When unstrained SiO2 (P3221) is measured, the volume is 12.56 Å³/atom (diffraction). Within PET-OMAD-S (machine-learned potential), silicon(IV) oxide (Cmcm) (-0.5% biaxial strain in the (100) plane) is found to have a volume of 18.9 Å³/atom.

cubic aluminum monophosphide was studied in r2SCAN, where its volume equals 20.6 Å³/atom.

InAu3O2 (R-3m) was studied in SevenNet-0 (machine-learned potential) (remark: doubtful: it relaxed to a cell whose proportions differ from the given one's by over 8%), where its volume equals 19.5 Å³/atom.

Within PBEsol, PtPdAu2 (P2/m) (+1.5% uniaxial strain along [100]) is found to have a volume of 15.9 Å³/atom.

In the lab, unstrained ZnS (16-layer polytype, P63mc) shows a volume of 19.78 Å³/atom (diffraction). ZnS (P63mc) (+0.75% uniaxial strain along [0001]) was studied in PBEsol, where its volume equals 19.3 Å³/atom.

Within PBE, Eu2HgAl (Fm-3m) is found to have a volume of 28.4 Å³/atom.

In experiments on Pt3Sn (Pm-3m), the volume is 16.00 Å³/atom (diffraction). Within PBE, L12 Pt3Sn (Pm-3m) is found to have a volume of 16.7 Å³/atom.

MgCdZn2O4 (P3m1) (-1% uniaxial strain along [1-100]) was studied in CHGNet 0.3.0 (machine-learned potential), where its volume equals 13.5 Å³/atom.

Experiment gives unstrained Mg (P63/mmc) a volume of 23.79 Å³/atom (diffraction). Within PBEsol, hexagonal close-packed elemental magnesium (-1.2% biaxial strain in the (11-20) plane) is found to have a volume of 22.1 Å³/atom.

Within PBEsol, La3BiAl2O9 (P4/mmm) is found to have a volume of 12.8 Å³/atom.

Within PBE, TiVO4 (I-4m2) (at 16 GPa) is found to have a volume of 10.3 Å³/atom.

Sc2GaN3 (P-3m1) was studied in PET-OMAD-S (machine-learned potential), where its volume equals 10.6 Å³/atom.

InGa2P3 (I-4m2) was studied in PET-OMat-S (machine-learned potential), where its volume equals 22.6 Å³/atom.

Within PBE, In3P2As (P3m1) is found to have a volume of 27.5 Å³/atom.

Zn2Ga2Te5 (P-3m1) was studied in LDA, where its volume equals 23.8 Å³/atom.

Experiment gives CoF3 (R-3c) a volume of 12.09 Å³/atom (diffraction). CoF3 (R-3c) was studied in PBE (remark: doubtful), where its volume equals 11.9 Å³/atom.

1T-HfSe2 (P-3m1) (+1.5% biaxial strain in the (0001) plane) was studied in PBE+D3(BJ), where its volume equals 24.8 Å³/atom.

Mn3Al (Fm-3m) was studied in MS2 (remark: not the ground state; doubtful), where its volume equals 11.9 Å³/atom.

Within PET-OMat-S (machine-learned potential), Cs2AuScI6 (P4/mmm) is found to have a volume of 44.9 Å³/atom.

When unstrained CdTe (F-43m) is measured, the volume is 34.01 Å³/atom (diffraction). zinc-blende CdTe (F-43m) (-0.5% uniaxial strain along [001]) was studied in PBE, where its volume equals 36.4 Å³/atom.

Within LDA, In3AsSb2 (P3m1) is found to have a volume of 31.7 Å³/atom.

Pt2In3Sn (R3m) was studied in PET-MAD-S 1.6 (machine-learned potential), where its volume equals 22.0 Å³/atom.

Within PBE, HfSi3O8 (P2/m) is found to have a volume of 9.2 Å³/atom.

Within GFN1-xTB (tight binding), ordered Ge0.25Si0.75 (Pmn2_1) (+1.5% biaxial strain in the (010) plane) is found to have a volume of 23.0 Å³/atom.

Within PBE, InGa2AlP4 (Cm) is found to have a volume of 22.3 Å³/atom.

Within PET-MAD-S 1.6 (machine-learned potential), ordered Sn0.125Ge0.875 (Cm) (at 2 GPa) is found to have a volume of 23.7 Å³/atom.

Within PET-MAD-S 1.6 (machine-learned potential), ZnSiCl6 (P3) is found to have a volume of 22.1 Å³/atom.

HgAlInS2Se2 (C2) was studied in SevenNet-l3i5 (machine-learned potential), where its volume equals 26.7 Å³/atom.

Experiment gives TiO2 (P42/mnm) at ambient pressure a volume of 10.41 Å³/atom (diffraction). Within Buckingham (force field), rutile titanium(IV) oxide (P4_2/mnm) (at 12 GPa) is found to have a volume of 9.7 Å³/atom.

Within PBEsol, HfFe2 (Fd-3m) is found to have a volume of 13.5 Å³/atom.

Within PBEsol, La2Pd2ZnSn (Pc) (+2.4% biaxial strain in the (100) plane) is found to have a volume of 22.8 Å³/atom.

InAlSn2O6 (R3) (-0.5% biaxial strain in the (0001) plane) was studied in PBEsol, where its volume equals 12.3 Å³/atom.